DFT results

Task: estimate the r2SCAN result for Sr3CoN3 (space group P63/m).
Answer: energy of formation -0.70 eV per atom

Task: estimate the r2SCAN result for the (110) face of cubic SrTiO3 (remark: may be polar).
Answer: surface energy 3.70 J/m²

Task: estimate the r²SCAN+rVV10 result for MgTiIn2 (space group P4/mmm).
Answer: density 6.12 g/cm³, energy above competing phases 67 meV/atom, cohesive energy 3.16 eV/atom and states at Fermi level 0.53 per eV per atom

Q: What does Meep, on r²SCAN+U with the gap of HSE06 give for CuMg2V2O8 (space group P21/c)?
A: The wire-grid extinction ratio at 365 nm is 0.0 dB and the wire-grid transmittance at 365 nm is 96 %.

Task: estimate the r2SCAN result for the (121) face of Ag2CdGeS4 (space group I-4).
Answer: surface energy 0.48 J/m²

Task: estimate the r2SCAN result for YTiSi (space group P4/nmm).
Answer: shear modulus 61 GPa and Young's modulus 150 GPa

Task: estimate the HSE06 with spin-orbit coupling result for AgInSeS (space group I212121).
Answer: excess of the least direct gap over the band gap by HSE06 with spin-orbit coupling 0.00 eV and narrowing of HSE06's band gap by spin-orbit coupling 0.03 eV

Task: estimate the revTPSS result for Fe5Ga3 (space group Cmmm).
Answer: volume 12.0 Å³ per atom

Task: estimate the HISS result for Sc2TeO6 (space group P321).
Answer: calculated band gap by HISS 5.89 eV and calculated excess of the least direct gap over the band gap by HISS 0.10 eV

Task: estimate the r2SCAN result for V5S8 (space group C2/m).
Answer: free path beyond which half of the heat is carried at 300 K by the Boltzmann equation in r2SCAN 44.1 nm and share of the heat-carrying phonons' scattering that is by four-phonon collisions at 300 K by the Boltzmann equation in r2SCAN 9.7 %

Task: estimate the r²SCAN+rVV10 result for In3Te2Se2 (space group C2/m).
Answer: volume 27.8 Å³ per atom

Task: estimate the r2SCAN result for Fe5Zn4 (space group I4/mmm).
Answer: calculated band gap 0.00 eV

Task: estimate the HSE06 result for yttrium gallium garnet (Y3Ga5O12).
Answer: static permittivity 12.7
Experiment gives it a static permittivity of 11.56 (ceramic, microwave frequency).

Task: estimate the r2SCAN result for CaV2O5 (space group Pmmn).
Answer: shear modulus 49 GPa and Young's modulus 122 GPa

Q: What does r2SCAN give for ScTi2N2 (space group R-3m) (spin-orbit: if heavy)?
A: The logarithmic mean energy of the phonons that couple in r2SCAN, with any correction for spin-orbit coupling is 32.3 meV, the London penetration depth without defects in r2SCAN, with any correction for spin-orbit coupling is 73 nm, the coherence length without defects in r2SCAN, with any correction for spin-orbit coupling is 714 nm and the product of λ and the phonons' mean square energy in r2SCAN, with any correction for spin-orbit coupling is 600 meV².

Q: What does PBE0 give for SrLu2O4 (space group Cmcm)?
A: The calculated least direct gap is 5.59 eV, the calculated band gap with spin-orbit coupling is 5.45 eV, the density is 8.39 g/cm³ and the energy above competing phases is 33 meV/atom.

Task: estimate the HSEsol result for CsEr2Ag3Te5 (space group Cmcm).
Answer: density 7.19 g/cm³ and energy above competing phases -19 meV/atom

Task: estimate the r2SCAN result for BaBi2O6 (space group P-31m).
Answer: lattice thermal conductivity along a at 300 K by the Boltzmann equation in r2SCAN 4.95 W/(m K), lattice thermal conductivity along b at 300 K by the Boltzmann equation in r2SCAN 4.95 W/(m K), lattice thermal conductivity along c at 300 K by the Boltzmann equation in r2SCAN 2.61 W/(m K), free path beyond which half of the heat is carried at 300 K by the Boltzmann equation in r2SCAN 22.1 nm, mean lattice thermal conductivity with one isotope of each element at 300 K by the Boltzmann equation in r2SCAN 4.18 W/(m K) and share of the heat-carrying phonons' scattering that is by four-phonon collisions at 300 K by the Boltzmann equation in r2SCAN 6.5 %

Q: What does Boltzmann equation in the hybrid HSE06 give for BaMgO2 (space group P3121)?
A: The share of the lattice thermal conductivity that is tunnelling between modes at 300 K by the Boltzmann equation in HSE06 is 10.64 %, the ratio of the best direction's lattice thermal conductivity to the worst's at 300 K by the Boltzmann equation in HSE06 is 1.03, the lattice thermal conductivity in its worst direction at 300 K by the Boltzmann equation in HSE06 is 3.91 W/(m K), the mean width of the phonons, as a share of their frequency, at 300 K by the Boltzmann equation in HSE06 is 2.55 % and the mean lattice thermal conductivity in HSE06 at 300 K is 3.95 W/(m K).

Q: What does r²SCAN+D4 give for 1T-ZrTe2 (space group P-3m1)?
A: The density is 6.08 g/cm³, the energy above competing phases is -78 meV/atom and the states at Fermi level is 0.17 per eV per atom.
When it is measured, the density is 6.38 g/cm³.

Task: estimate the r²SCAN+D3 result for Sb2TeSe2 (space group R-3m).
Answer: shear modulus 21 GPa and Young's modulus 52 GPa

Task: estimate the HSE06 result for InS (space group P3m1).
Answer: calculated least direct gap 2.12 eV and calculated band gap with spin-orbit coupling 0.97 eV
Measurements on InS (orthorhombic, Pnnm) find a smallest direct gap of 2.58 eV (single crystal, 10 K, optical absorption) and a band gap of 1.9 eV.

Task: estimate the r2SCAN result for PtAg3 (space group Pm-3m).
Answer: energy of formation -0.02 eV per atom

Q: What does Meep, on r²SCAN give for Tl12Sb (space group Im-3)?
A: The wire-grid extinction ratio at 248 nm is 14.3 dB and the wire-grid transmittance at 248 nm is 42 %.

Q: What does r2SCAN give for Ti3NbAl2 (space group P-3m1)?
A: The bulk modulus is 130 GPa.

Q: What does HSE06 give for Zn2Sn2As3P (space group C2)?
A: The calculated band gap is 0.97 eV.

Task: estimate the PBEsol result for Sc7Al3 (space group Immm).
Answer: net moment 0.00 μB per atom

Task: estimate the r²SCAN+rVV10 result for Ba3In2P4 (space group C2/c).
Answer: lattice thermal conductivity along a at 300 K by the Boltzmann equation in r2SCAN 1.70 W/(m K), lattice thermal conductivity along b at 300 K by the Boltzmann equation in r2SCAN 1.61 W/(m K), lattice thermal conductivity along c at 300 K by the Boltzmann equation in r2SCAN 1.44 W/(m K), free path beyond which half of the heat is carried at 300 K by the Boltzmann equation in r2SCAN 47.3 nm, mean lattice thermal conductivity with one isotope of each element at 300 K by the Boltzmann equation in r2SCAN 1.59 W/(m K) and share of the heat-carrying phonons' scattering that is by four-phonon collisions at 300 K by the Boltzmann equation in r2SCAN 11.6 %

Task: estimate the r2SCAN result for Th5Sc3 (space group P4/mmm).
Answer: net moment 0.00 μB per atom

Task: estimate the r2SCAN result for the (100) face of Sc2O (space group Fd-3m).
Answer: surface energy 1.11 J/m²

Task: estimate the r2SCAN result for ZrNi4P2 (space group P42/mnm).
Answer: energy of formation -0.85 eV per atom

Task: estimate the r²SCAN+rVV10 result for LuCuW2O8 (space group P2/c).
Answer: energy of formation -2.49 eV per atom